Computed values

PBEsol gives Co3Ag [Imm2] (+3% shear deformation between [001] and [010]) an average DOS within approximately ±0.2 eV of the Fermi level of 0.892 states/eV per atom, a spin polarization around the Fermi energy of -63.22 %, a maximum spin magnetic moment on a single atom of 1.694 μB, a strain energy per atom of 1.154 meV atom⁻¹ and a shear stress σs of 1.023 GPa.
r2SCAN gives 2H-SiC [P6_3mc] (-2% biaxial strain parallel to (0001)) a volume per atom of 10.0 Å^3/atom. When unstrained SiC (P63mc) is measured, the volume is 10.34 Å³/atom (diffraction).
optB88-vdW gives InGaAsSb [R3m] (+1% biaxial strain parallel to (10-10)) a volume per atom of 30.9 Å^3/atom.
PBE predicts that WTiO4 [Cmmm] (+1% biaxial strain parallel to (010)) has a length of lattice vector a of 6.744 Å, a b-axis length of 6.888 Å, a c of 2.898 Å, a mass density of 7.296 g/cc, a nearest-neighbor distance averaged over all atoms of 2.000 Å and a distance from oxygen to the closest atom in its first coordination shell of 1.985 Å.
rev-vdW-DF2 gives GeBi2SeTe3 [R3m] a formation energy from the elements of -0.21 eV per atom.
PBE predicts that PtCo2Si3 [P4/mmm] has an average DOS within approximately ±0.2 eV of the Fermi level of 0.728 states/eV per atom, a spin polarization around the Fermi energy of -43.34 % and a maximum spin magnetic moment on a single atom of 0.389 μB.
PBEsol gives YSc2InN4 [I-4m2] a calculated band gap Eg of 0.68 eV.
PET-OMat-S (machine-learned potential) predicts that Ge3Si13 [Pm] (+1.5% biaxial strain parallel to (001)) has a strain energy per atom of 5.678 meV atom⁻¹ and a mean in-plane stress (negative in compression) of 2.805 GPa.
LDA predicts that WRuN [P4/nmm] (+2.4% [100] uniaxial strain, lateral dimensions fixed) has an average DOS within approximately ±0.2 eV of the Fermi level of 0.729 states/eV per atom.
LDA predicts that Mg3NF3 [Pm-3m] has a volume per atom of 10.5 Å^3/atom. As measured, it has a volume of 10.71 Å³/atom (diffraction).
PW91 predicts that face-centered cubic Cu has an average DOS within approximately ±0.2 eV of the Fermi level of 0.305 states/eV per atom and a mean magnitude of the group velocity on the Fermi surface of 10.86 10⁵ m/s.
HSE06@PBE gives GaBNAs [P-6m2] (uniaxial [11-20] strain of -1%) a calculated band gap Eg of 1.01 eV.
WC gives ZnMnTe2 [Cm] (remark: doubtful: it includes the strain energy of another functional's geometry) a formation energy from the elements of -0.16 eV per atom.
PBE gives Fe2Pt3Pd3 [P4mm] (-2.25% biaxial strain parallel to (001)) a total magnetic moment per atom of 1.09 μ_B/atom.
rev-vdW-DF2 gives Ti2FeAlO6 [Pmm2] a volume per atom of 11.2 Å^3/atom.
r2SCAN predicts that NbMo [Cmmm] has an average DOS within approximately ±0.2 eV of the Fermi level of 0.572 states/eV per atom and a mean magnitude of the group velocity on the Fermi surface of 8.260 10⁵ m/s.
HSE06 gives FeB2 [Pnma] (+1% biaxial strain parallel to (010)) a calculated band gap Eg of 1.17 eV.
MS2 gives Pb4SSe3 [Pmm2] (initial symmetry Pmm2) (remark: doubtful) a mh* (harmonic average over directions) of 0.126 mₑ.
PET-OMat-S (machine-learned potential) predicts that AgNi3Al4 [P4/mmm] (remark: without LO-TO splitting) has a highest phonon wavenumber at q = 0 (without LO–TO splitting) of 352 cm⁻¹.
r2SCAN+rVV10 predicts that PbSi3C [C2/m] (4 GPa) has a calculated band gap Eg of 0.00 eV.
r2SCAN predicts that HgSn4S5 [I4/mmm] has an average DOS within approximately ±0.2 eV of the Fermi level of 0.201 states/eV per atom.
LDA gives L11 PdPt [R-3m] an average DOS within approximately ±0.2 eV of the Fermi level of 1.907 states/eV per atom and a mean magnitude of the group velocity on the Fermi surface of 3.385 10⁵ m/s.
r2SCAN gives Al4AsSb3 [Cmmm] (2 GPa) an average DOS within approximately ±0.2 eV of the Fermi level of 0.419 states/eV per atom.
PBE gives Hf2TiGeSi4 [Pm] (uniaxial [010] strain of +2.4%) a length of lattice vector a of 5.274 Å, a b-axis length of 3.681 Å, a c of 7.017 Å, a mass density of 7.190 g/cc, a nearest-neighbor distance averaged over all atoms of 2.522 Å and a distance from hafnium to the closest atom in its first coordination shell of 2.703 Å.
PET-OMat-S (machine-learned potential) predicts that layered hexagonal AlN has a formation energy from the elements of -1.35 eV per atom. When AlN (P63mc) is measured, the formation enthalpy is -318 kJ/mol (298 K, Kubaschewski thermochemical tables).
rSCAN gives CsCl-type RuSi (remark: doubtful: it includes the strain energy of another functional's geometry) a relative energy vs. the P213 polymorph of 27.39 meV atom⁻¹.
rev-vdW-DF2 predicts that CrSeTe [P3m1] (+0.75% shear deformation between [0001] and [11-20]) has an average DOS within approximately ±0.2 eV of the Fermi level of 0.526 states/eV per atom, a mean magnitude of the group velocity on the Fermi surface of 4.315 10⁵ m/s, a spin polarization around the Fermi energy of 55.53 %, a maximum spin magnetic moment on a single atom of 2.581 μB, a strain energy per atom of 0.071 meV atom⁻¹ and a shear stress σs of 0.134 GPa.
PBEsol gives Ag2Cu3PdSn2 [Pm] a volume per atom of 15.6 Å^3/atom.
Stillinger-Weber (force field) gives Zn2SSe [P-4m2] a volume per atom of 21.5 Å^3/atom.
PBE predicts that IrSn2 [Fm-3m] has a softest optical mode frequency at q = 0 (negative if unstable) of 139.3 cm⁻¹.
r2SCAN gives Mg4Zn3O7 [R-3m] a CBM effective mass of 0.37 mₑ.
LDA gives ScCu2InO4 [P-3m1] (+3% biaxial strain parallel to (0001)) a strain energy per atom of 14.79 meV atom⁻¹ and a mean in-plane stress (negative in compression) of 5.966 GPa.